DFT results

Task: estimate the r²SCAN+rVV10 result for Cs2SrMgBi2 (space group Pccm, #49).
Answer: net moment 0.00 μB/atom

Q: What does r²SCAN give for potassium trichloride (space group C2/m, #12)?
A: The energy of formation is -1.17 eV/atom.

Q: What does PBEsol give for Tl3(CO3)Cl (space group Cm, #8)?
A: The volume is 20.9 Å³/atom.

Q: What does r²SCAN give for MgSi(OH)6 (space group P21)?
A: The energy of formation is -1.75 eV/atom.

Q: What does r²SCAN give for U4BeSi3 (space group Pmm2, #25)?
A: The largest atomic moment is 1.28 μB, the magnetisation is 0.00 T, the size of the spin polarisation at Fermi level is 0.0 % and the lead of parallel spins over the best other order is -33 meV per magnetic atom.

Task: estimate the r²SCAN result for LiSc2BCl2 (space group P-3m1, #164).
Answer: bulk modulus 57 GPa

Q: What does r²SCAN give for the (001) VZn surface (space group P4/nmm, #129)?
A: The surface energy is 1.41 J/m2.

Task: estimate the HSE06 result for MnCrSeS (space group Cm, #8).
Answer: calculated band gap 1.80 eV

Q: What does r²SCAN+U give for Na2Ni2TiO5 (space group Pm, #6) (remark: the magnetic order is undecided)?
A: The net moment is 0.00 μB/atom.

In the lab, Li3SbO4 (P2/c) shows a volume of 9.49 Å³/atom (293 K, diffraction).
Task: estimate the PBE result for Li3SbO4 (space group P2/c).
Answer: volume 9.8 Å³/atom

Task: estimate the the RPA on the volume (on PBEsol's orbitals) result for NaGeAsO5 (space group P1, #1).
Answer: volume by the RPA 11.00 Å³ per atom

Q: What does r²SCAN give for La2CrH6 (space group Fm-3m, #225)?
A: The mass that the first step gives off as H2 is 0.30 %.

Task: estimate the HSE06 result for PbMg2F6 (space group C2/m, #12).
Answer: calculated band gap 5.73 eV

Q: What does HSE06 give for gallium vanadate (space group Fd-3m, #227)?
A: The calculated least direct gap is 4.83 eV.

Q: What does r²SCAN give for TiMn2Si6 (space group C222, #21)?
A: The energy of formation is -0.25 eV/atom.

Task: estimate the r²SCAN result for Ta2FeB2 (space group P4/mbm, #127).
Answer: net moment 0.00 μB/atom

Task: estimate the r²SCAN result for Mn2RhAl (space group I4/mmm, #139).
Answer: net moment 0.00 μB/atom

Q: What does HSEsol give for KLiGeF6 (space group P312, #149)?
A: The volume is 14.2 Å³/atom.

Task: estimate the G0W0@r²SCAN result for K2Ta3Cl9 (space group C2/m, #12).
Answer: calculated excess of the least direct gap over the band gap by G0W0, before the exciton 0.05 eV

Task: estimate the PBE result for Ti3Os2Cu4 (space group I4/mmm, #139).
Answer: density 10.41 g/cm³, cohesive energy 5.52 eV/atom and states at Fermi level 0.46 per eV per atom

In experiments on EuHgSnS4 (orthorhombic), the density is 5.599 g/cm³ (single crystal, calculated from X-ray cell).
Q: What does r²SCAN+rVV10 give for EuHgSnS4 (space group Ama2, #40)?
A: The density is 5.70 g/cm³, the energy above competing phases is 62 meV/atom and the cohesive energy is 3.69 eV/atom.

Task: estimate the r²SCAN+U result for monoclinic LiFeBO3.
Answer: energy of formation -2.24 eV/atom

Task: estimate the spin-polarised G0W0@HSE06 (with PBE+U's spin-orbit coupling added) result for CdCl2-type nickel(II) iodide (start: HSE06).
Answer: band gap by G0W0 from HSE06 with spin-orbit coupling 2.82 eV, splitting of the conduction edge between the spins by G0W0 from HSE06 with spin-orbit coupling 0.00 eV and margin from the conduction edge up to the lowest empty d level by G0W0 from HSE06 with spin-orbit coupling 0.00 eV

Q: What does r²SCAN give for Ba2LuOsO6 (space group Fm-3m, #225)?
A: The energy of formation is -2.78 eV/atom.

Task: estimate the r²SCAN result for CsPt3In4 (space group P4/mmm) (no spin).
Answer: energy of formation -0.42 eV/atom

Q: What does r²SCAN give for TiTaGaC (space group R3m, #160)?
A: The shear modulus is 128 GPa and the Young's modulus is 312 GPa.

Task: estimate the PBE result for Cs2MnBr6 (space group Fm-3m, #225).
Answer: largest atomic moment 2.95 μB, magnetisation 0.00 T and lead of parallel spins over the best other order -2 meV per magnetic atom

Task: estimate the r²SCAN, on the structure from r²SCAN+rVV10, of the electrons alone result for lithium boron nitride (space group C2/m, #12).
Answer: refractive index in r2SCAN 1.906 and birefringence in r2SCAN 0.304

Task: estimate the r²SCAN+rVV10 result for CsTaS3 (space group Cmc2_1, #36).
Answer: volume 27.9 Å³/atom

Task: estimate the r²SCAN result for ZnReF6 (space group P4/m, #83).
Answer: volume 14.9 Å³/atom

Task: estimate the HISS result for CaBi2S4 (space group R-3m, #166).
Answer: calculated band gap by HISS 2.14 eV and calculated excess of the least direct gap over the band gap by HISS 0.00 eV

Q: What does PBE0 give for LuInF6 (space group Fm-3m, #225)?
A: The net moment is 0.00 μB/atom.